Simulation summary

Task: estimate the HSE06+D3 result for triclinic C$_6$H$_{12}$Se$_2$ [No. 2] (at a pressure of 0.5 GPa).
Answer: volume 10 A^3/atom

Q: What does DFT-PBEsol give for monoclinic In$_3$Ga$_2$AlP$_6$ [No. 6] (at a pressure of 6 GPa)?
A: The volume is 21 A^3/atom.

Q: What does PET-OMAD-S (machine-learned potential) give for tetragonal strontium titanium trioxide [No. 87] (+1% (001) biaxial strain)?
A: The volume is 14 A^3/atom.
Experimentally, unstrained SrTiO3 (Pm-3m) has a volume of 11.85 Å³/atom (diffraction).

Task: estimate the DFT-r2SCAN result for cubic FeRu$_7$ [No. 225].
Answer: volume 13 A^3/atom